DFT results

- RbCu2TaS4 [Ama2]: r2SCAN κ$_{ph}$ ∥ c (300 K, BTE, r2SCAN) 1.30 W/m-K
- zinc-blende ZnSe [F-43m], temperature: 300: r2SCAN κ$_{ph}$ ∥ c (300 K, BTE, r2SCAN) 19.66 W/m-K, lattice thermal conductivity enhancement on isotopic purification at room temperature (r2SCAN) 6.15 % [experimental value: thermal conductivity = 19 W/(m K) (300 K)]
- tetragonal ZnBeTe$_2$ [I-42d, no. 122], temperature: 300: r²SCAN+rVV10 κ$_{ph}$ ∥ c (300 K, BTE, r2SCAN) 15.89 W/m-K
- orthorhombic GaAl$_2$N$_3$ [Cmc2$_1$, no. 36], temperature: 300, grain: 20: r2SCAN κ$_{ph}$ ∥ c (300 K, BTE, r2SCAN) 116.85 W/m-K